Calculated properties

InGaAl2P4 (Cm) was studied in SCAN, where its cell volume per atom equals 21.6 Å3/atom. Within RPBE, In2GaSb3 (P3m1) is found to have a cell volume per atom of 36.0 Å3/atom. cubic double perovskite strontium chromium rhenium oxide (+3% biaxial strain in the (111) plane) was studied in CHGNet 0.3.0 (machine-learned potential), where its cell volume per atom equals 12.9 Å3/atom. TaTiN2 (P-6) was studied in MACE-MPA-0 (machine-learned potential), where its cell volume per atom equals 10.7 Å3/atom. Within PBEsol, AsTaO4 (Cmmm) (at 4.5 GPa) is found to have a cell volume per atom of 11.7 Å3/atom. Within PBEsol, Co2NBr (P-4m2) is found to have a cell volume per atom of 13.6 Å3/atom. Within PET-OMat-S (machine-learned potential), Ta3Al (Pm-3n) is found to have a cell volume per atom of 17.6 Å3/atom. Within PBE, Co5B2Si (I4/mcm) is found to have a cell volume per atom of 9.4 Å3/atom. delafossite copper tantalum nitride (R-3m) (+1.6% biaxial strain in the (10-10) plane) was studied in PBE, where its cell volume per atom equals 12.9 Å3/atom. Experiment gives unstrained CuTaN2 (R-3m) a volume of 12.38 Å³/atom (293 K, diffraction). ordered In0.5Ga0.5P (P3m1) (-0.8% biaxial strain in the (0001) plane) was studied in PBE, where its cell volume per atom equals 23.3 Å3/atom. TiCu (P-6m2) was studied in LDA, where its cell volume per atom equals 13.2 Å3/atom. When TiCu (P4/mmm) is measured, the volume is 14.08 Å³/atom (diffraction). ZrCoP (Pnma) was studied in PBE, where its cell volume per atom equals 14.0 Å3/atom. Within vdW-DF-cx, ordered ZnS0.8Se0.2 (R3m) is found to have a cell volume per atom of 20.1 Å3/atom. K2TaNbS6 (P4/mmm) was studied in SevenNet-0 (machine-learned potential), where its cell volume per atom equals 22.8 Å3/atom. Within PBEsol, L21 TmAu2In is found to have a cell volume per atom of 20.3 Å3/atom. Measurements on it find a volume of 20.14 Å³/atom (diffraction). Within PBE, zinc-blende hafnium nitride is found to have a cell volume per atom of 14.6 Å3/atom. Measurements on HfN (Fm-3m) find a volume of 11.53 Å³/atom (diffraction). Within PET-OMAD-S (machine-learned potential), GaAlBN3 (P3m1) is found to have a cell volume per atom of 9.3 Å3/atom. Within PBE, K2Li3GaO4 (P21/c) (+0.8% biaxial strain in the (001) plane) is found to have a cell volume per atom of 12.9 Å3/atom. Within Tersoff (force field), wurtzite BeO (P63mc) (+3% uniaxial strain along [0001]) is found to have a cell volume per atom of 7.6 Å3/atom. As measured, unstrained BeO (P63mc) has a volume of 6.90 Å³/atom (diffraction). Ti4Cr2CN (P-3m1) was studied in PET-OMat-S (machine-learned potential), where its cell volume per atom equals 12.8 Å3/atom. 2H-zinc sulfide (-1% biaxial strain in the (10-10) plane) was studied in revPBE+D3, where its cell volume per atom equals 19.5 Å3/atom. Experiment gives unstrained ZnS (P63mc) a volume of 19.81 Å³/atom (diffraction). Zr3O (P6_322) was studied in PBE, where its cell volume per atom equals 18.0 Å3/atom. Experiment gives Zr3O (R-3c) a volume of 17.83 Å³/atom (diffraction). Within EAM (force field), Ni9Pt2Pd (P4/mmm) is found to have a cell volume per atom of 11.6 Å3/atom. ordered Ge0.5Si0.5O2 (C2) (+1.5% biaxial strain in the (001) plane) was studied in PET-MAD-S 1.6 (machine-learned potential), where its cell volume per atom equals 15.9 Å3/atom. Within PBE, Sc4GaN5 (C2/m) is found to have a cell volume per atom of 11.2 Å3/atom. Within PBEsol, SrCaAu4As4 (C2/m) is found to have a cell volume per atom of 21.2 Å3/atom. Within PBEsol, ordered Hf0.6Zr0.4O2 (R-3m) (at 8 GPa) is found to have a cell volume per atom of 10.4 Å3/atom. CdZn3Se2Te2 (Pm) (+1.2% biaxial strain in the (001) plane) was studied in SevenNet-0 (machine-learned potential), where its cell volume per atom equals 28.3 Å3/atom. Within PBE, AlB7N8 (Cm) (+2% biaxial strain in the (001) plane) is found to have a cell volume per atom of 6.7 Å3/atom. ordered GaP0.2As0.8 (I-4) was studied in WC, where its cell volume per atom equals 22.5 Å3/atom. Within PET-OMAD-S (machine-learned potential), Ge2C (P-3m1) is found to have a cell volume per atom of 16.7 Å3/atom. ordered MgS0.625Se0.375 (P3m1) was studied in PBEsol, where its cell volume per atom equals 23.8 Å3/atom.